Benchmark for C5H12O4 (I-4)

### Formation energy
| source | value | notes |
|---|---|---|
| rVV10 | -0.534 eV/atom | calculated |
| r2SCAN+rVV10 | -0.528 eV/atom | calculated |
| expt. | -920.5 kJ/mol, or -0.4543 eV/atom | formation enthalpy, combustion calorimetry |

### Volume
| source | value | notes |
|---|---|---|
| HSE06+D3 | 7.252 Å³/atom | calculated |
| r2SCAN+D3(BJ) | 7.227 Å³/atom | calculated |
| rVV10 | 7.326 Å³/atom | calculated |
| r2SCAN+rVV10 | 7.16 Å³/atom | calculated |
| SevenNet-l3i5+D3(BJ) (machine-learned potential) | 7.177 Å³/atom | calculated |
| expt. | 7.49 Å³/atom | 15 K, diffraction |

### Lattice constant a
| source | value | notes |
|---|---|---|
| HSE06+D3 | 6.014 Å | calculated |
| r2SCAN+rVV10 | 6.019 Å | calculated |
| expt. | 6.087 Å | 15 K, diffraction |

### Lattice constant c
| source | value | notes |
|---|---|---|
| HSE06+D3 | 8.422 Å | calculated |
| expt. | 8.496 Å | 15 K, diffraction |